Computed values

Within CAM-B3LYP, ilmenite-type calcium stannate ([11-20] axis strained uniaxially by -3%) is found to have a computed direct gap Eg,dir of 8.264 eV, a strain energy Es of 6.807 meV atom⁻¹ and a uniaxial stress (tension positive) of -5.254 GPa.

Ca4Sc6O13 in #217 was studied in HSE06, where its formation energy from the elements equals -3.28 eV atom⁻¹.

Within HSE06, SnSiO4 in I-4 is found to have a computed band-gap energy of 5.25 eV.

ordered BiSBr0.5I0.5 in #25 was studied in AFQMC, where its cohesive energy equals 2.843 eV atom⁻¹.

Within CHGNet 0.3.0 (machine-learned potential), TaMo5 in P2/m (+2% uniaxial strain along [100]) is found to have a strain energy Es of 1.816 meV atom⁻¹ and a uniaxial stress (tension positive) of 1.791 GPa.

Within r2SCAN, BaY2Ag3 in #123 is found to have an a-axis length of 3.757 Å, a lattice constant c of 11.32 Å, a density of 6.636 g/cm3 and an average nearest-neighbour interatomic distance of 3.163 Å.

Within r2SCAN, Sn4CdS3Se2 in #107 (fixed Pb4CdS3Se2 cell) (remark: doubtful: the gap is so narrow that the bands may be crossed or inverted) is found to have a computed band-gap energy of 0.08 eV.

ordered SnS1.25Se0.75 in #156 was studied in LDA, where its hole effective mass mh* harmonically averaged over directions equals 0.635 m0.

TaMo3CN3 in P3m1 was studied in HSE06, where its cell volume per atom equals 12.1 A^3/atom.

BaHfSe3 in #2 was studied in HSE06, where its wavenumber of the lowest-lying optical phonon at the Brillouin zone centre (negative if imaginary) equals 32.21 1/cm.

BaPtPb3 in I4mm was studied in optB88-vdW, where its C44 equals 7.09 GPa, its isotropic Poisson ratio (VRH) equals 0.399, its polycrystalline longitudinal sound velocity equals 2.434 km/s, its polycrystalline transverse sound velocity equals 1.000 km/s and its θD from the mean sound velocity equals 105.8 K.

Within PBEsol, Pt2CuAl5 in #6 (fixed Ni2CuAl5 cell) is found to have a ρ(300 K) of 15.2 μΩ·cm.

When NbAu2 (P6/mmm) is measured, the volume is 16.69 Å³/atom (diffraction). NbAu2 in #191 was studied in WC, where its cell volume per atom equals 17.0 A^3/atom.

Within r2SCAN, Cs2HgClBr3 in #71 is found to have a wavenumber of the lowest-lying optical phonon at the Brillouin zone centre (negative if imaginary) of 31.75 1/cm, a relative permittivity εr (electronic contribution, averaged over directions) of 3.364 and a static refractive index n(0) averaged over directions of 1.834.

Li2PbS3 in Imm2 was studied in PBEsol (remark: doubtful), where its average electron effective mass equals 0.39 m0.

Within optB88-vdW, Ge2Si in #44 (-4.5% strain along [001], no Poisson relaxation) is found to have a strain energy Es of 17.74 meV atom⁻¹ and a uniaxial stress (tension positive) of -5.608 GPa.